First-principles data

At the PBE level, erbium orthovanadate in I41/amd, #141 shows a bulk modulus of 133 GPa. Experiment gives ErVO4 (I41/amd) a bulk modulus of 134 GPa (single crystal, single-crystal XRD in helium).
At the vdW-DF-cx level, filled skutterudite CeFe4P12 in Im-3 shows an isotropic shear modulus of 140 GPa, an isotropic Young's modulus of 330 GPa, an isotropic Poisson's ratio of 0.178, an elastic constant C11 of 375 GPa, an elastic constant C12 of 68.9 GPa and an elastic constant C13 of 68.9 GPa.
According to PET-OMAD, Reuss's bound at 300 K, on a structure that the potential relaxed and DFT didn't, cobalt triantimonide skutterudite has a bulk modulus of 86 GPa. Experimentally, it has a bulk modulus of 93 GPa (skutterudite).
According to MS2, rock-salt lanthanum monotelluride in Fm-3m, #225 has a volume of 33.1 Å³ per atom. Measurements on it find a volume of 33.11 Å³/atom (diffraction).
At the r²SCAN+D3 level, vacancy-ordered double perovskite cesium tellurium bromide in Fm-3m, #225 shows a calculated least direct gap of 2.42 eV.
According to HSEsol, kyawthuite (bismuth antimonate) in C2/c, #15 has an electronic permittivity of 4.69.
According to PBE0, Cd2 Eu1 P2 in P-3m1, #164 has a calculated band gap of 1.54 eV. In experiments on it, the band gap is 1.23 eV (4 K, infrared transmission edge).
According to RPBE, Ca1 Fe4 Sb12 in Im-3, #204 has a volume of 23.5 Å³ per atom.